Simulation summary

Calculations on MgMo₂Nb [P2/m] with PBEsol yield a mean atomic volume of 16.4 Å³/atom. With optB86b-vdW, we obtain for Ni [Fm-3m] a Debye temperature Θ_D from the average sound velocity of 492.5 K. In the lab, Ni (Fm-3m) shows a Debye temperature of 390 K (bulk value). With PET-OMat-S (machine-learned potential), we obtain for AlAs₄GaIn₂ [Pm] (+1.5% biaxial strain in the (010) plane) a mean atomic volume of 27.1 Å³/atom. Calculations on C₂NbTa [R3̄m] (-1.5% biaxial strain in the (0001) plane) with r2SCAN+D3(BJ) yield a D(E) averaged from about 0.2 eV below to about 0.2 eV above E_F of 0.318 states/eV per atom, an average Fermi velocity of 7.930 10⁵ m/s, an energy relative to the unstrained structure of 10.25 meV/atom and a mean biaxial stress (tension positive) of -10.25 GPa. With PBE, we obtain for zincblende CdTe (+2.4% uniaxial strain along [110]) a conduction-band effective mass of 0.05 m₀. Measurements on unstrained CdTe (F-43m) find an electron mass of 0.11 m_e (298 K). With MACE-MPA-0 (machine-learned potential), we obtain for rutile F₂Mn (+3.6% biaxial strain in the (001) plane, other dimensions held) (remark: not the ground state; without LO-TO splitting) an ω_max(Γ) of 339 cm⁻¹. Experiment gives unstrained F2Mn (P42/mnm) a highest zone-centre phonon of 476 cm⁻¹ (polarized Raman scattering at room temperature). Calculations on AgAl₂Co [P4/mmm] (-3% biaxial strain in the (001) plane) with PET-OMat-S (machine-learned potential) (remark: without LO-TO splitting) yield an ω_max(Γ) of 305 cm⁻¹. Calculations on a two-dimensional structure of MoSe₄W with rev-vdW-DF2 yield an ionization energy of 5.44 eV. Calculations on a sheet of HAlO2 (-1.2% uniaxial strain in its plane, at right angles to a shortest lattice vector) with revPBE yield a conduction-band effective mass of 0.56 m₀. Calculations on double perovskite Ba₂O₆ScTa [Fm3̄m] with HSE03 yield a theoretical band-gap energy of 4.38 eV. Experimentally, it has a band gap of 4.66 eV (powder, diffuse reflectance). Calculations on wurtzite AlN [P63mc] (+1% biaxial strain in the (0001) plane) with PBE (remark: without LO-TO splitting) yield an ω_max(Γ) of 699 cm⁻¹. When AlN (F-43m) is measured, the highest zone-centre phonon is 646 cm⁻¹ (film, infrared spectroscopic ellipsometry). With PBEsol, we obtain for SnZn3O4 [P3m1] a mean atomic volume of 13.2 Å³/atom. With PBEsol, we obtain for Mo [Im-3m] (at 10 GPa) an a of 3.096 Å, a mass per unit volume of 10.74 g/cm^3, a mean nearest-neighbour (NN) spacing of 2.681 Å, a distance from molybdenum to the closest atom in its first coordination shell of 2.681 Å, a maximum distance from Mo to its first-shell neighbors of 2.681 Å and a (V − V_0)/V_0 of -3.265 %. As measured, Mo (bcc, Im-3m) at ambient pressure has a = 3.141 Å (293 K). As measured, Mo (cubic, Im-3m) at ambient pressure has a density of 10.2 g/cm³. With vdW-DF-cx, we obtain for Cr₂N₇Nb₄V [C2/m] (remark: doubtful) a net magnetization of 0.22 μB/atom. Calculations on Cl₄Li₂Mn [Cmmm] with PBEsol (remark: doubtful) yield a hole conductivity effective mass (directional harmonic mean) of 1.923 m₀. Calculations on GeI₃Tl [R3m] with GW (G0W0 from LDA) yield a theoretical band-gap energy of 1.47 eV.